Simulation summary

- Mn2RaO3 in C2/m: r²SCAN0 theoretical largest spacing between adjacent energy levels near the Fermi level 3.753 eV, theoretical electronic gap between occupied and empty levels 3.753 eV, highest spin moment of any atom 4.298 μ_B
- TiCdTeO6(11-20) surface in P312, 7.7 Å film: GW (G₀W₀@PBEsol) theoretical E_gap 4.22 eV
- ordered MoGe0.5Si1.5 in P4mm: r2SCAN length of lattice vector a 3.232 angstrom, unit-cell edge length c 7.922 angstrom
- ordered Hf0.75Zr0.25S2 in R-3m, nanosheet, 1 layer: r²SCAN+D3(BJ) theoretical E_gap 1.58 eV
- CuPt2(001) surface in I4/mmm, 11.2 Å film: SCAN+rVV10 (remark: doubtful: it includes the strain energy of another functional's geometry) γ_surf 2.43 J/m²
- zircon-type VBiO4: PET-OMat-S+D3(BJ) (machine-learned potential) volume 14.6 Å3/atom; vs expt.: volume 14.63 Å³/atom (diffraction)
- In4Co2La3 in P3, Zn atom occupying an In lattice site (next to 3 In and 6 La), 1 in 12: HSE06 (remark: doubtful: it includes the strain energy of another functional's geometry) ΔE_sub 0.24 eV
- GaSb in I-4m2, (100) surface, 10.9 Å film: HSE06 DOS within ~0.2 eV of EF 0.277 states/eV per atom
- ZrHf5N6 in Cm: r2SCAN DOS within ~0.4 eV of EF 0.232 states/eV per atom
- HgK2Cl4(001) surface in C2/m, 20.6 Å film: MACE-MPA-0+D3(BJ) (machine-learned potential) γ_surf 0.20 J/m²
- Ga8Sr3 in C2/m: r2SCAN length of lattice vector a 6.305 angstrom, unit-cell edge length b 25.78 angstrom, unit-cell edge length c 4.337 angstrom
- wolframite-type MoNiO4, La atom occupying a Mo lattice site, 1 in 4: PBEsol (remark: not the ground state; doubtful: the cell isn't fully relaxed) total magnetization of the cell 4.622 μ_B, highest spin moment of any atom 1.182 μ_B
- In2Rh3Mg in P4/mmm: r2SCAN ΔHf -0.56 eV atom⁻¹
- SnAg2Au9 in P4/mmm, neutral Sn-on-Ag antisite, 24-atom cell, from the pure elements: MACE-MPA-0 (machine-learned potential) formation energy E_f 0.03 eV
- HfNbCSn in P-3m1: PBEsol DOS within ~0.2 eV of EF 0.350 states/eV per atom, GH 94.98 GPa, Young's modulus (Voigt–Reuss–Hill average) 238.5 GPa, c11 270.4 GPa, c12 90.40 GPa, c13 116.6 GPa
- NpAs2(100) surface in P4/nmm, 3.9 Å film: PBEsol+SOC γ_surf 1.34 J/m²
- PbCdRb2 in Cmcm: PET-OMat-S (machine-learned potential) GH 5.79 GPa, Young's modulus (Voigt–Reuss–Hill average) 14.49 GPa, maximum phonon frequency at Γ (simulation cell) 145.8 cm⁻¹, ν (Hill average) 0.252, polycrystalline longitudinal elastic wave velocity vl 1.967 km/s, shear sound speed (polycrystalline) 1.133 km/s
- Pd2Ta(001) surface in I4/mmm, 12.5 Å film: r2SCAN γ_surf 2.19 J/m²
- ordered Hf0.75Zr0.25N in P-6m2, C atom occupying a N lattice site (next to 6 Hf), 1 in 16: r2SCAN length of lattice vector a 3.153 angstrom, unit-cell edge length c 10.88 angstrom, average nearest-neighbor distance at the 6-coordinate dopant site 2.258 angstrom, lattice volume change on a per-atom basis 0.514 %
- Al3Co(11-20) surface in P-3m1, 8.4 Å film: r2SCAN average nearest-neighbor distance 2.457 angstrom, distance between the top and bottom atomic planes of the slab 6.976 angstrom, min. internuclear distance 2.320 angstrom
- Zr2N2Te(11-20) surface in P63/mmc, 3.7 Å film: HSE06 theoretical direct gap Eg,dir 1.742 eV
- AlAu6Pd2(100) surface in C2/m, 7.0 Å film: r2SCAN average nearest-neighbor distance 2.661 angstrom, distance between the top and bottom atomic planes of the slab 5.420 angstrom, min. internuclear distance 2.542 angstrom
- Sc4In2AlN7 in Cm, neutral Sc vacancy (site 4 of 4), 42-atom cell, from the pure elements: rev-vdW-DF2 (remark: doubtful: it includes the strain energy of another functional's geometry) formation energy E_f 8.87 eV
- AlTa2C MAX phase: PBEsol length of lattice vector a 3.067 angstrom, unit-cell edge length c 13.85 angstrom; vs expt.: a = 3.07, c = 13.8 Å (MAX phase)